DFT results

[HSE06+D3] α-Ti3SiC2: compression modulus = 225 GPa [lab value: bulk modulus = 190 GPa]
[r2SCAN0] wolframite InNbO4: compression modulus = 199 GPa [lab value: bulk modulus = 179 GPa (powder, synchrotron X-ray diffraction under pressure)]
[r2SCANh] frankdicksonite (BaF2): compression modulus = 62 GPa [lab value: bulk modulus = 55.52 GPa (fluorite, single crystal, 295 K, adiabatic, from single-crystal constants, ultrasonic pulse)]
[MS2] C11b MoSi2: compression modulus = 218 GPa [lab value: bulk modulus = 210 GPa]